Task: estimate the r2SCAN+rVV10 result for monoclinic P$_2$S$_7$ (space group #14).
Answer: density 2.16 g/cm³, energy above competing phases -10 meV/atom and cohesive energy 3.35 eV/atom

Task: estimate the r2SCAN meta-GGA result for orthorhombic SrCrSnAs$_2$ (space group #57).
Answer: volume 24 Å³ per atom

Task: estimate the r2SCAN+U+rVV10 result for tetragonal Cu$_3$VO$_4$(213) surface (space group #121) (remark: perhaps lowered by a distortion).
Answer: surface energy 0.8 J/m²

In the lab, SnMo6S8 (R-3) shows a volume of 18.39 Å³/atom (diffraction).
Q: What does r2SCAN+rVV10 give for rhombohedral SnMo$_6$S$_8$ (space group #148)?
A: The volume is 18 Å³ per atom.